Calculated properties

- CTi3O8 (R3m, rhombohedral): DFT-PBEsol cell parameter a 5.414 Å, lattice parameter c 27.92 Å, ρ 1.994 g/cm^3, mean distance to the closest neighbouring atom 1.612 Å
- Zr2CN (P4/mmm, tetragonal), +3% biaxial strain in the (100) plane, other dimensions held: PET-MAD-S 1.6 (machine-learned potential) E_strain 35.52 meV atom⁻¹, average of the two in-plane principal stresses (tension taken as positive) 14.16 GPa
- InGaAlSb3 (P1, triclinic), P1 order with 56% unlike pairs: DFT-PBEsol ρ 5.194 g/cm^3, mean distance to the closest neighbouring atom 2.688 Å, cell parameter a 8.860 Å, length of lattice vector b 9.901 Å, lattice parameter c 9.908 Å
- NaHSeO4 (P21/c): DFT-r2SCAN average electron effective mass 0.63 mₑ
- zinc-blende InP, -1% biaxial strain in the (001) plane: rev-vdW-DF2 (remark: without LO-TO splitting) highest phonon wavenumber at q = 0 (without LO–TO splitting) 294 cm-1; vs expt.: unstrained InP (zinc blende (B3), F-43m): highest zone-centre phonon 306.9 cm⁻¹ (confocal micro-Raman)
- Fe3CoB4 (Pm), +3% uniaxial strain along [010], other dimensions held: RPBE net spin moment 0.5 Bohr magnetons per atom
- SnCdSSe (R3m, rhombohedral): DFT-r2SCAN (remark: without LO-TO splitting) highest phonon wavenumber at q = 0 (without LO–TO splitting) 197 cm-1
- Hg3Zn3S5Se (P3m1, trigonal), -2% biaxial strain in the (0001) plane: Stillinger-Weber (force field) volume per atom 22 Å3/atom
- GeC, sheet, +0.8% uniaxial strain along a shortest lattice vector: revPBE+D3(BJ) E_strain 1.210 meV atom⁻¹, σ2D (uniaxial, tensile positive) 1.093 N/m
- Cu (Fm-3m, cubic): DFT-PBE volume per atom 12 Å3/atom; vs expt.: volume 11.81 Å³/atom (diffraction)
- WS2 (P63/mmc, hexagonal), +1% biaxial strain in the (0001) plane, other dimensions held: HSE06@PBE calculated band gap Eg 1.3 eV; vs expt.: unstrained WS2 (P63/mmc): band gap 1.35 eV (indirect, bulk)
- LiAgSn2 (P-3m1), at 2 GPa: PW91 density of states N(E) averaged over approximately EF ± 0.2 eV 0.381 states/eV per atom, ⟨vF⟩ 9.833 10⁵ m/s
- ordered Sn0.75Si0.25O2 (P2/m, monoclinic), at 10 GPa: rigid-ion Morse (force field) volume per atom 11 Å3/atom
- BiAlO3 (R3m): DFT-HSE06 calculated band gap Eg 3.9 eV
- KLiNb2O6 (R32, rhombohedral): HSE06@PBE calculated min. direct gap 3.841 eV
- γ-TaNO, +3% biaxial strain in the (001) plane: DFT-PBEsol E_strain 34.54 meV atom⁻¹, average of the two in-plane principal stresses (tension taken as positive) 13.36 GPa